Within GW (G0W0@r²SCAN), Ra3SnSi3Se (Cc) (start: r²SCAN) is found to have a calculated band gap of 1.56 eV.

Within HSE06 with spin-orbit coupling, BeTe (P42/mnm) is found to have a calculated band gap of 2.32 eV. When BeTe (F-43m) is measured, the band gap is 2.8 eV.

Within r2SCAN, orthorhombic Bi$_2$Ca$_4$MgO$_6$SiSr$_2$ (Cmcm, #63) is found to have a calculated band gap of 1.55 eV.

monoclinic C$_3$Ce$_2$Ta$_2$ (C2/m, #12) was studied in r2SCAN, where its calculated band gap equals 0.00 eV.

triclinic Ge$_{16}$IrO$_{48}$SbSn$_6$ (P1, #1) was studied in r²SCANh, where its calculated band gap equals 1.77 eV.

tetragonal B$_2$MoNb$_2$ (P4/mbm, #127) was studied in r2SCAN, where its calculated band gap equals 0.00 eV.

Within HSE06, tetragonal Ag$_3$S$_4$V (I$\bar{4}$2m, #121) is found to have a calculated band gap of 1.04 eV.

Within HSE06, trigonal SSeSn (P3m1, #156) is found to have a calculated band gap of 1.67 eV. As measured, SSeSn (alloy, P-3m1) has a band gap of 1.59 eV (nanostructure, diffuse reflectance).

monoclinic Au$_3$Mg$_2$O$_6$Sb (C2/m, #12) was studied in HSE06, where its calculated band gap equals 1.54 eV.

triclinic O$_6$PbSnTi (P$\bar{1}$, #2) was studied in HSE06, where its calculated band gap equals 3.08 eV.

CsSc10Te12 (P2/m) was studied in r²SCAN+rVV10, where its calculated band gap equals 0.00 eV.

Within r2SCAN, orthorhombic B$_{32}$CuFe$_{23}$V$_8$ (Pmm2, #25) (non-spin-polarized) is found to have a calculated band gap of 0.00 eV.

tetragonal ordered Mg$_{0.25}$Cd$_{0.5}$Zn$_{0.25}$Te (P$\bar{4}$m2, #115) was studied in r2SCAN, where its calculated band gap equals 1.66 eV.

Within HSEsol, In3SbS6 (P21/m) is found to have a calculated band gap of 2.25 eV.

Within r²SCAN+rVV10, AcCuTeS (P21/c) is found to have a calculated band gap of 0.94 eV.

orthorhombic InLaN$_2$ (Pna2$_1$, #33) was studied in HSE06, where its calculated band gap equals 2.34 eV.

Within HSE06, triclinic CsFMoO$_6$W (P1, #1) is found to have a calculated band gap of 4.16 eV.

Within r2SCAN, orthorhombic AlB$_4$Ta (Cmcm, #63) (non-spin-polarized) is found to have a calculated band gap of 0.00 eV.

Within r²SCANh, triclinic Ag$_{16}$Ge$_8$Hg$_7$PdS$_{32}$ (P1, #1) is found to have a calculated band gap of 1.01 eV.

orthorhombic ordered ZnSn$_{0.5}$Si$_{0.5}$N$_2$ (Pmn2$_1$, #31) was studied in HSE06, where its calculated band gap equals 2.56 eV.

Na3GeTe3 (P21/c) was studied in HSE06, where its calculated band gap equals 2.06 eV.

Within HSE06, orthorhombic BaO$_5$Sn$_2$ (Cmcm, #63) is found to have a calculated band gap of 3.08 eV.

monoclinic Be$_2$O$_8$P$_2$Pb (P2$_1$/c, #14) was studied in G0W0 with spin-orbit coupling, where its calculated band gap equals 7.01 eV.

Within r2SCAN, monoclinic C$_{32}$Ti$_{31}$Tm (Cm, #8) (remark: 4f levels left out) is found to have a calculated band gap of 0.00 eV.

Within HSE06, rhombohedral ordered Ta$_{0.5}$Nb$_{1.5}$O$_3$ (R$\bar{3}$, #148) is found to have a calculated band gap of 0.97 eV.

Within HSE06, tetragonal AlAsSi$_2$ (I$\bar{4}$2d, #122) is found to have a calculated band gap of 1.05 eV.

trigonal Ag$_{14}$FPt$_8$ (P3m1, #156) was studied in r2SCAN, where its calculated band gap equals 0.00 eV.

cubic Na$_3$O$_4$P (P2$_1$3, #198) was studied in r2SCAN, where its calculated band gap equals 4.56 eV.

Within DD-r²SCANH, monoclinic Li$_2$TbTe$_4$Y (P2/m, #10) (remark: 4f levels left out) is found to have a calculated band gap of 1.29 eV.

LaAlN2 (I-42d) was studied in HSE06, where its calculated band gap equals 3.23 eV.

CoO2 (P42/mnm) was studied in r2SCAN, where its calculated band gap equals 0.00 eV.

tetragonal ordered Hg$_{0.5}$Cd$_{0.25}$Zn$_{0.25}$Se (I$\bar{4}$, #82) was studied in HSE06, where its calculated band gap equals 0.83 eV.